Compound & Symmetry & Case & Method & Result & experimental value \\
\hline
ordered Mg0.5Zn0.5Se & P3m1 & - & DFT (r2SCAN) & lattice parameter a 4.100 Å; lattice constant c 6.722 Å; ρ_calc 4.201 g/cm^3; average nearest-neighbour interatomic distance 2.485 Å; shortest bond length from Zn to its first coordination sphere 2.457 Å; longest Zn bond length in the first coordination shell 2.496 Å & - \\
stannous sulfide (SnS) & Pnma & +1.2% uniaxial strain along [001] & DFT (PBEsol) & lattice parameter a 11.09 Å; unit-cell parameter b 3.969 Å; lattice constant c 4.272 Å; ρ_calc 5.325 g/cm^3; average nearest-neighbour interatomic distance 2.630 Å; shortest bond length from S to its first coordination sphere 2.630 Å & SnS (Pnma): a = 11.201, b = 3.988, c = 4.332 Å (powder XRD, on the paper's own axes); unstrained SnS (orthorhombic, Pnma): density = 5.22 g/cm³ (298 K) \\
ordered Hf1.5Ti0.5Rh & P4mm & - & DFT (r2SCAN) & lattice parameter a 3.196 Å; lattice constant c 10.42 Å; ρ_calc 12.31 g/cm^3; average nearest-neighbour interatomic distance 2.779 Å & - \\
GaAl2P3 & P3m1 & +3% uniaxial strain along [0001] & DFT (PBEsol) & lattice parameter a 3.839 Å; lattice constant c 9.739 Å; ρ_calc 2.894 g/cm^3; average nearest-neighbour interatomic distance 2.370 Å; shortest bond length from Ga to its first coordination sphere 2.368 Å; longest Ga bond length in the first coordination shell 2.398 Å & - \\
ordered Ga0.75Al0.25Sb & Amm2 & - & DFT (r2SCAN) & lattice parameter a 4.349 Å; unit-cell parameter b 8.692 Å; lattice constant c 12.27 Å; ρ_calc 5.177 g/cm^3; average nearest-neighbour interatomic distance 2.657 Å; Sb–neighbour distance averaged over the 4 closest atoms 2.661 Å & - \\
ZrTiPt & P4/nmm & - & DFT (r2SCAN) & lattice parameter a 3.233 Å; lattice constant c 10.31 Å; ρ_calc 10.29 g/cm^3; average nearest-neighbour interatomic distance 2.780 Å & - \\
Cu2ZnSiSe2Te2 & C2 & - & DFT (r2SCAN) & lattice parameter a 12.78 Å; unit-cell parameter b 5.761 Å; lattice constant c 5.737 Å; ρ_calc 5.538 g/cm^3; average nearest-neighbour interatomic distance 2.425 Å; β angle of the conventional unit cell 115.9 deg & - \\
K3ScCl6 & R-3 & - & hybrid DFT (HSE06) & lattice parameter a 7.727 Å; lattice constant c 18.09 Å; ρ_calc 1.997 g/cm^3; average nearest-neighbour interatomic distance 2.692 Å; K–neighbour distance averaged over the 6 closest atoms 3.191 Å & - \\
Mg2In2O5 & R3m & -1.5% uniaxial strain along [0001] & DFT (r2SCAN) & lattice parameter a 3.461 Å; lattice constant c 33.35 Å; ρ_calc 5.157 g/cm^3; average nearest-neighbour interatomic distance 2.011 Å; shortest bond length from Mg to its first coordination sphere 1.938 Å; longest Mg bond length in the first coordination shell 2.060 Å & - \\
CdPbF6 & R-3 & - & DFT (r2SCAN) & lattice parameter a 5.311 Å; lattice constant c 15.33 Å; ρ_calc 5.767 g/cm^3; average nearest-neighbour interatomic distance 2.095 Å & - \\
Mg3ZnS4 & P-43m & - & DFT (r2SCAN) & lattice parameter a 5.595 Å; ρ_calc 2.528 g/cm^3; average nearest-neighbour interatomic distance 2.392 Å; Mg–neighbour distance averaged over the 4 closest atoms 2.444 Å & - \\
cubic ReO3 & Pm-3m & at 3 GPa & DFT (PBEsol) & lattice parameter a 3.732 Å; ρ_calc 7.482 g/cm^3; average nearest-neighbour interatomic distance 1.866 Å; shortest bond length from Re to its first coordination sphere 1.866 Å; longest Re bond length in the first coordination shell 1.866 Å; volumetric strain -1.114 % & ReO3 (Pm-3m) at ambient pressure: density = 7.43 g/cm³; ReO3 (cubic ReO3 type, Pm-3m) at ambient pressure: a = 3.75 Å (approximate value) \\
Ti2Si5C7 & R3m & - & hybrid DFT (HSE06) & lattice parameter a 3.136 Å; lattice constant c 54.41 Å; ρ_calc 3.442 g/cm^3; average nearest-neighbour interatomic distance 1.904 Å & - \\
Rh2In3 & P-3m1 & at 8 GPa & DFT (r2SCAN) & lattice parameter a 4.402 Å; lattice constant c 5.409 Å; ρ_calc 10.07 g/cm^3; average nearest-neighbour interatomic distance 2.672 Å; shortest bond length from Rh to its first coordination sphere 2.670 Å; longest Rh bond length in the first coordination shell 3.021 Å & - \\
Li3SH & Pm-3m & - & DFT (PBEsol) & lattice parameter a 3.765 Å; ρ_calc 1.677 g/cm^3; average nearest-neighbour interatomic distance 2.038 Å & a = 3.852 Å (cubic antiperovskite, 300 K, synchrotron powder XRD) \\
MgBe2As2 & P-3m1 & - & DFT (r2SCAN) & lattice parameter a 3.782 Å; lattice constant c 6.413 Å; ρ_calc 4.017 g/cm^3; average nearest-neighbour interatomic distance 2.390 Å & a = 3.781 Å (Guinier powder X-ray diffraction) \\